Computed values

monoclinic LaPtAu$_2$ (C2/c, no. 15), (11-2)-oriented surface by DFT-r2SCAN => surface energy per unit area 0.93 J m⁻²
Bi2Ru2O7 (Fd-3m), wavelength: 633, thickness: 10 by DFT-PBEsol => lowest plasma energy E$_p$ over electric-field directions 1.04 eV, intermediate-to-maximum principal plasma frequency ratio 1, transparency bandwidth above the lowest plasmon energy 0.08 eV, optical reflectance for 633 nm light 27 %, −ε$_1$/ε$_2$ at 633 nm 0.37, color coordinate L* 43
monoclinic Zr$_2$Se$_3$ (C2/m, no. 12) by r²SCAN+rVV10 => E$_f$ -1.59 eV atom⁻¹
orthorhombic CsLuCdTe$_3$ (Cmcm, no. 63), (010)-oriented surface by DFT-r2SCAN => surface energy per unit area 0.19 J m⁻²
cubic Mg$_3$CdTe$_4$ (P-43m, no. 215) by phonons at Γ and the response to a field (r²SCAN+rVV10) => static dielectric constant ε$_s$ (AMSET input) 7.9, effective polar phonon frequency in energy units 28 meV
tetragonal Ni$_7$Al (I4/mmm, no. 139) by DFT-PBEsol => E$_f$ -0.21 eV atom⁻¹
hexagonal YPt$_2$In (P6$_3$/mmc, no. 194), (10-11)-oriented surface by DFT-r2SCAN => vacuum work function 3.28 eV
GdIrGe2 (Immm) by DFT-r2SCAN (remark: the magnetic order is undecided) => total magnetic moment per atom 0.00 μB/atom
orthorhombic Ag$_2$CdGeS$_4$ (Pmn2$_1$, no. 31), (230)-oriented surface by r²SCAN+rVV10 (remark: perhaps lowered by a distortion) => surface energy per unit area 0.43 J m⁻²
trigonal Gd$_2$SnI$_2$ (P-3m1, no. 164), temperature: 300 by Boltzmann equation in the hybrid HSE06+D3 (remark: without scattering by electrons or spins, k-mesh untested) => HSE06-BTE ⟨κ$_l$⟩ at 300 K 3.66 W/(m K), smallest eigenvalue of κ$_{lat}$ (HSE06, phonon BTE, T = 300 K) 1.21 W/(m K), ratio of maximum to minimum directional lattice thermal conductivity at 300 K from the Boltzmann transport equation with HSE06 4.04
monoclinic In$_2$TeSe$_4$ (C2/m, no. 12), (10-1)-oriented surface by r²SCAN+rVV10 => surface energy per unit area 0.21 J m⁻²
orthorhombic SmTmO$_3$ (Pnma, no. 62) by r²SCAN+rVV10 (remark: 4f levels left out) => calculated E$_{gap}$ 5.47 eV
PbSiO3 (R-3) by HSE06+D3 => volume 13.6 Å³ per atom [lab value: PbSiO3 (P2/c): volume 14.79 Å³/atom (diffraction)]
tetragonal Mg$_2$CdZn$_2$Te$_5$ (I-4m2, no. 119) by DFT-HSE06 => calculated E$_{gap}$ 2.33 eV
tetragonal Er$_2$Cu$_2$In (P4/mbm, no. 127) by phonons alone in r²SCAN, at 300 K => conduction-electron mean free path at 300 K calculated with r2SCAN plus any correction for spin-orbit interaction 3.6 nm, phonon-limited electrical resistivity at 300 K 41.67 μΩ cm
rhombohedral CoRu$_2$S$_4$ (R3m, no. 160) by DFT-r2SCAN => E$_f$ -0.49 eV atom⁻¹
triclinic calcium pyrovanadate (Ca$_2$V$_2$O$_7$) (P-1, no. 2) by DFT-HSE06 => total magnetic moment per atom 0.00 μB/atom
monoclinic cobalt(II) thiocyanate (Co(SCN)$_2$) (C2/m, no. 12) by DFT-r2SCAN => TDDFT absorption depth at 30.4 nm 40.0 nm, TDDFT absorption depth at 58.4 nm 12.2 nm, TD-DFT reflectivity R at λ = 30.4 nm 0.31 %, TD-DFT reflectivity R at λ = 58.4 nm 8.78 %
orthorhombic Sc$_3$AlC$_4$ (Immm, no. 71) by a learned potential, harmonic, on a structure that the potential relaxed and DFT didn't => frequency of the softest zone-centre optic mode with a machine-learning interatomic potential (negative when imaginary) 234 cm^-1, highest Γ-point phonon frequency without LO-TO splitting (machine-learning potential) 1042 cm^-1, minimum phonon frequency over cell-doubling q-points with a machine-learned interatomic potential (negative values denote imaginary frequencies) 138 cm^-1, frequency of the most unstable phonon mode with a machine-learned interatomic potential (negative, or 0 if all modes are stable) 0 cm^-1, maximum phonon frequency (machine-learning potential) 1042 cm^-1, mean phonon frequency ⟨ω⟩ (MLIP) 421 cm^-1
monoclinic Cu$_2$Ga$_2$Se$_3$S (C2, no. 5) by Boltzmann equation in r²SCAN+rVV10 => r2SCAN BTE coherent share of κ$_{lat}$ at 300 K 1.25 %, lattice thermal conductivity anisotropy ratio κ$_{max}$/κ$_{min}$ at 300 K (BTE, r2SCAN) 1.13, worst-direction phonon thermal conductivity k$_{ph}$ at 300 K (Boltzmann transport, r2SCAN) 7.36 W/(m K), ⟨Γ/ω⟩ (phonon BTE, r2SCAN, 300 K) 1.96 %, κ$_l$,avg (300 K, phonon BTE, r2SCAN) 7.83 W/(m K)
monoclinic Ca$_8$Mn$_3$N$_8$ (C2/m, no. 12) by DFT-r2SCAN => E$_f$ -0.99 eV atom⁻¹
BaSn2P2 (R-3m) by r²SCAN, without spin-orbit coupling => CBM effective mass 0.32 m_e
tetragonal LaRu$_2$Si$_2$ (I4/mmm, no. 139), (001)-oriented surface by DFT-r2SCAN => surface energy per unit area 1.36 J m⁻²
sulvanite-type copper tantalum sulfide (P-43m, no. 215) by DFT-r2SCAN => BTE-calculated LTC along the a axis at 300 K using r2SCAN 4.93 W/(m K), b-axis lattice thermal conductivity at 300 K from the Boltzmann transport equation with r2SCAN 4.93 W/(m K), κ$_{ph}$ ∥ c (300 K, BTE, r2SCAN) 4.93 W/(m K), mean free path above which phonons carry half of the heat at 300 K (Boltzmann transport, r²SCAN) 73.9 nm, r2SCAN-BTE orientationally averaged lattice thermal conductivity at 300 K in the isotopically pure limit 4.96 W/(m K), 4-phonon to total scattering rate ratio for heat-carrying modes (phonon BTE, r2SCAN, 300 K) 11.5 %
monoclinic Pb$_2$Ti$_4$O$_9$F$_2$ (C2/m, no. 12) by r²SCAN+U => total magnetic moment per atom 0.00 μB/atom
spinel CdIn2O4 (Fd-3m) by Boltzmann equation in r²SCAN => r2SCAN BTE coherent share of κ$_{lat}$ at 300 K 3.18 %, lattice thermal conductivity anisotropy ratio κ$_{max}$/κ$_{min}$ at 300 K (BTE, r2SCAN) 1.00, worst-direction phonon thermal conductivity k$_{ph}$ at 300 K (Boltzmann transport, r2SCAN) 16.59 W/(m K), ⟨Γ/ω⟩ (phonon BTE, r2SCAN, 300 K) 1.42 %, κ$_l$,avg (300 K, phonon BTE, r2SCAN) 16.59 W/(m K)
rhombohedral ScNbNi$_2$Sn$_2$ (R3m, no. 160), (01-12)-oriented surface, no spin by DFT-r2SCAN => surface energy per unit area 1.81 J m⁻²
rhombohedral Ho$_3$Cd$_8$ (R-3m, no. 166) by DFT-r2SCAN => density 9.06 g/cm3, energy above the lowest-energy combination of other phases 18 meV/atom, DOS at the Fermi level 0.26 per eV per atom
orthorhombic Sc$_5$SbSe$_4$ (Immm, no. 71), (010)-oriented surface by DFT-r2SCAN => surface energy per unit area 0.51 J m⁻²
tetragonal Be$_2$TeS (I-42d, no. 122) by HSE06+D3 => calculated smallest valence-to-conduction band separation at the same k-point 2.87 eV, calculated SOC-corrected band gap 2.73 eV, density 4.29 g/cm3, energy above the lowest-energy combination of other phases 62 meV/atom
rhombohedral Sr$_2$SeS (R-3m, no. 166) by Boltzmann equation in r²SCAN+rVV10 => r2SCAN BTE coherent share of κ$_{lat}$ at 300 K 0.90 %, lattice thermal conductivity anisotropy ratio κ$_{max}$/κ$_{min}$ at 300 K (BTE, r2SCAN) 1.03, worst-direction phonon thermal conductivity k$_{ph}$ at 300 K (Boltzmann transport, r2SCAN) 8.29 W/(m K), ⟨Γ/ω⟩ (phonon BTE, r2SCAN, 300 K) 0.92 %, isotropically averaged lattice contribution to the thermal conductivity at 300 K (vdW-corrected r2SCAN) 8.37 W/(m K)
InSe3 (P1) by HSE06+D3 => HSE06-BTE average κ$_{lat}$ at 300 K with no isotope scattering 1.16 W/(m K)